First-principles data

HSE run on ScIn2AlN4 (space group Cmmm) finished: volume per atom = 11.2 Å³/atom
MACE-MPA-0 (machine-learned potential) run on InB3P2Sb2 (space group C2) finished: volume per atom = 17.9 Å³/atom
r²SCAN+rVV10 run on Ti2Se3Te (space group P-6m2) finished: volume per atom = 23.6 Å³/atom
HSEsol run on AgIr2Cu (space group P4/mmm) finished: volume per atom = 14.0 Å³/atom
MACE-MPA-0 (machine-learned potential) run on BaPt2In2 (space group I4/mmm), at 3 GPa finished: volume per atom = 24.0 Å³/atom
MACE-MPA-0 (machine-learned potential) run on Hg2Zn3Se4Te (space group R3m), at 6 GPa finished: volume per atom = 25.0 Å³/atom
r²SCAN run on double perovskite Sr2AlTaO6, at 2 GPa finished: volume per atom = 11.7 Å³/atom
optB88-vdW run on γ-TiCu (space group P4/nmm), under biaxial strain of +1.2% in the (100) plane finished: volume per atom = 14.4 Å³/atom [experimental value: unstrained TiCu (P4/nmm): volume = 14.22 Å³/atom (diffraction)]
r²SCAN+D3(BJ)-ATM run on Bi3S3O2 (space group I4/mmm) finished: volume per atom = 20.6 Å³/atom [experimental value: volume = 20.31 Å³/atom (diffraction)]
LDA run on AuTlBr4 (space group C2/m) finished: volume per atom = 29.4 Å³/atom
HSE run on L21 Co2FeAl, -1.2% strain applied along the [001] axis finished: volume per atom = 11.4 Å³/atom
PET-OMat-S (machine-learned potential) run on wurtzite ZnSe, under biaxial strain of -1% in the (11-20) plane finished: volume per atom = 23.4 Å³/atom [experimental value: unstrained ZnSe (P63mc): volume = 22.39 Å³/atom (diffraction)]
rVV10 run on monoclinic As2Se3 finished: volume per atom = 26.7 Å³/atom [experimental value: volume = 25.93 Å³/atom (diffraction)]
r²SCAN+rVV10 run on RbFeF6 (space group R-3m) finished: volume per atom = 14.5 Å³/atom
MACE-MPA-0 (machine-learned potential) run on AgCu2AsTe4 (space group Pmn2_1) finished: volume per atom = 28.9 Å³/atom
GGA-PBEsol run on FeCu2Ga4 (space group I4/mmm), under biaxial strain of -1% in the (100) plane finished: volume per atom = 13.6 Å³/atom
GGA-PBEsol run on ZrO2 (space group Pnma) finished: volume per atom = 11.6 Å³/atom [experimental value: ZrO2 (P21/c): volume = 11.70 Å³/atom (diffraction)]
HSE03 run on NaHSe (space group R3m) finished: volume per atom = 19.7 Å³/atom
r²SCAN run on CdHg2S2Se (space group C2) finished: volume per atom = 25.3 Å³/atom
HSE03+SOC run on NbRuNiAl (space group I-4m2), at 6 GPa finished: volume per atom = 13.5 Å³/atom
GGA-PBEsol run on GaAlB2N4 (space group R3m), -0.5% biaxial strain in the (0001) plane finished: volume per atom = 8.3 Å³/atom
GGA-PBEsol run on In7Sb2 (space group P-31m) finished: volume per atom = 26.0 Å³/atom
BEEF-vdW run on HgAlSeI (space group P3m1) finished: volume per atom = 37.9 Å³/atom
GGA-PBEsol run on ScSn3C3N (space group Pm) finished: volume per atom = 15.6 Å³/atom